Computed values

r²SCAN gives MoTa₇ [Im3̄m] an E_f of -0.03 eV per atom.
r²SCAN predicts that the (021) surface of Co₅Mg₂B₄ [Fmmm] has an E_surf of 2.32 J/m².
r2SCAN+rVV10, against HSE06's band edges gives the point defect Fᵢ in MgTe [F4̄3m] an acceptor ionization energy of 0.82 eV and an ionisation energy of the defect's deepest level with respect to the closer band edge of 0.82 eV.
r²SCAN predicts that AgCeAs₂ [P4/nmm] has a volume of 21.4 A^3/atom. In experiments on it, the volume is 21.88 Å³/atom (diffraction).
r²SCAN predicts that the (010) surface of Sc3Ge4 [Cmcm] (remark: on (010), with the saddle 0.07 eV below the gas) has a r2SCAN E_act for surface dissociation of NH₃ (gas-phase initial state) of 0.00 eV.
r2SCAN+rVV10 predicts that the (01-12) surface of ScAlCO [R-3m] has a depth of the valence band maximum below the vacuum level in semilocal DFT of 3.37 eV and an electron affinity at the semilocal level of 2.76 eV.
HSE06 gives ZnInGaO4 [P21/m] an E_f of -1.73 eV per atom.
r²SCAN gives BaPd3Cu2 [P6/mmm] a modulus of elasticity in shear of 45 GPa and a Young's modulus of 117 GPa.
r2SCAN+rVV10 gives SnTl₂Se₅ [I4/mcm] a volume of 27.5 A^3/atom.
r²SCAN predicts that Be₂ZnS₃ [Cmc2₁] has a total magnetic moment per atom of 0.00 μB per atom.
r²SCAN gives the (201) surface of Al₂Ti₅ [C2/m] an E_surf of 1.97 J/m².
r2SCAN+rVV10 gives CuRhHf₄ [Cmmm] a theoretical Eg of 0.00 eV.
r2SCAN+rVV10 predicts that Hf₃N₂ [P6₃mc] has a total magnetic moment per atom of 0.00 μB per atom.
r2SCAN+U predicts that NiGeB₂O₆ [R3̄] (remark: the magnetic order is undecided) has a total magnetic moment per atom of 0.20 μB per atom.
r²SCAN predicts that the (100) surface of In₄NiMg [I4/mcm] (non-spin-polarized) has an E_surf of 0.64 J/m².
r²SCAN predicts that the neutral point defect V_O in anti-ThCr2Si2-type BiGd₂O₂ has a change in total cell magnetization due to one vacancy of 0.00 μ_B.
r2SCAN+rVV10 gives the (103) surface of Sn₂Ag₂Sr [I4/mmm] an E_surf of 0.76 J/m².
r2SCAN+rVV10 predicts that PtBi₂₄As₇S₄₈ [P1] has a theoretical Eg of 0.68 eV.
r2SCAN+rVV10 gives Ti₂Ge [P6̄2m] a modulus of elasticity in shear of 83 GPa and a Young's modulus of 209 GPa.
r²SCAN gives NiMg₂Ca₂As₃ [P6₃/mmc] a modulus of elasticity in shear of 41 GPa and a Young's modulus of 100 GPa.
HSE06 predicts that HfIn₂S₃ [P2₁/m] has a theoretical smallest direct band-gap energy Eg,dir of 0.69 eV and a theoretical band gap with SOC of 0.11 eV.
DD-r2SCANH with spin-orbit coupling predicts that Zn₂CaN₂ [P3̄m1] has an energy by which the lowest direct gap exceeds the band gap with the DD-r2SCANH functional of 0.00 eV.
r2SCAN+rVV10 gives GaBaGe [P6₃/mmc] a theoretical Eg of 0.00 eV.
derived from HSE06, and from the study of self-trapping (r2SCAN, with the carrier's self-interaction removed), with any spin-orbit correction predicts that ZnHoCsSe₃ [Cmcm] (remark: 4f levels left out) has a theoretical band gap (including any spin-orbit correction) minus the self-trapped hole level depth of 2.17 eV.